{"formula": "orthorhombic C5 Mo1 Ta2 Zr2", "sg": "Imm2, #44", "xc": "r2SCAN+rVV10", "atomic volume [Å^3/atom]": 12}
{"formula": "MnRhCoSi", "sg": "F-43m", "xc": "MACE-MPA-0 (machine-learned potential)", "atomic volume [Å^3/atom]": 12}
{"formula": "tetragonal As4 Cd1 Ge2 Zn1", "sg": "I-4, #82", "xc": "PBEsol", "atomic volume [Å^3/atom]": 24}
{"formula": "orthorhombic Au3 Lu1", "sg": "Pmmn, #59", "xc": "SevenNet-0 (machine-learned potential)", "atomic volume [Å^3/atom]": 20}
{"formula": "NiAg2Cu2Al5", "sg": "Cm", "xc": "HSE06", "atomic volume [Å^3/atom]": 15}
{"formula": "MgAg2GeO4", "sg": "I-4", "xc": "PBEsol", "atomic volume [Å^3/atom]": 14}
{"formula": "orthorhombic Ir3 Mo1 Si3 Ti2", "sg": "Amm2, #38", "xc": "PET-OMat-S (machine-learned potential)", "atomic volume [Å^3/atom]": 15}
{"formula": "Pt2S3Se", "sg": "Cm", "xc": "rVV10", "atomic volume [Å^3/atom]": 20}
{"formula": "monoclinic As1 In6 P4 Sb1", "sg": "Pm, #6", "xc": "PET-OMat-S (machine-learned potential)", "atomic volume [Å^3/atom]": 28}
{"formula": "tetragonal Al1 Zn1", "sg": "P4/mmm, #123", "xc": "SevenNet-l3i5 (machine-learned potential)", "atomic volume [Å^3/atom]": 16}
{"formula": "triclinic Pt1 Ta4", "sg": "P-1, #2", "xc": "r2SCAN", "atomic volume [Å^3/atom]": 17}
{"formula": "orthorhombic Ge4 Mo3 Si4 W1", "sg": "Immm, #71", "xc": "PBEsol", "atomic volume [Å^3/atom]": 14}
{"formula": "VCo3", "sg": "P63/mmc", "xc": "PBEsol", "atomic volume [Å^3/atom]": 10, "observed": "VCo3 (P6/mmm): volume 11.21 Å³/atom (diffraction)"}
{"formula": "tetragonal Co4 Mn1 Ni4", "sg": "I4/mmm, #139", "xc": "MEAM (force field)", "atomic volume [Å^3/atom]": 11}
{"formula": "cubic Ag1 Al1", "sg": "Pm-3m, #221", "xc": "PBEsol", "atomic volume [Å^3/atom]": 16, "observed": "Ag1 Al1 (R-3m): volume 17.18 Å³/atom (diffraction)"}
{"formula": "monoclinic Al1 As4 Ga1 In1 Sc1", "sg": "Pm, #6", "xc": "r2SCAN", "atomic volume [Å^3/atom]": 26}
{"formula": "PdCoIn4", "sg": "P4/mmm", "xc": "r2SCAN", "atomic volume [Å^3/atom]": 21}
{"formula": "monoclinic Au1 Cs1 Se2 Te1", "sg": "C2/c, #15", "xc": "r2SCAN", "atomic volume [Å^3/atom]": 35}
{"formula": "tetragonal Hf1 Si1 Ta1", "sg": "P4/nmm, #129", "xc": "PET-MAD-S 1.6 (machine-learned potential)", "atomic volume [Å^3/atom]": 18}
{"formula": "orthorhombic Mg1 O4 Os1", "sg": "Cmmm, #65", "xc": "r2SCAN+D3(BJ)", "atomic volume [Å^3/atom]": 11}
{"formula": "cubic ordered LuSe0.25S0.75", "sg": "Pm-3m, #221", "xc": "PET-MAD-S 1.6 (machine-learned potential)", "atomic volume [Å^3/atom]": 20}
{"formula": "Ta3TiMo5", "sg": "Cm", "xc": "PET-OMat-S (machine-learned potential)", "atomic volume [Å^3/atom]": 17}
{"formula": "trigonal Au2 Ga1 Sc1 Zn2", "sg": "P-3m1, #164", "xc": "SevenNet-l3i5 (machine-learned potential)", "atomic volume [Å^3/atom]": 17}
{"formula": "zincblende GaSb", "xc": "r2SCAN", "atomic volume [Å^3/atom]": 29}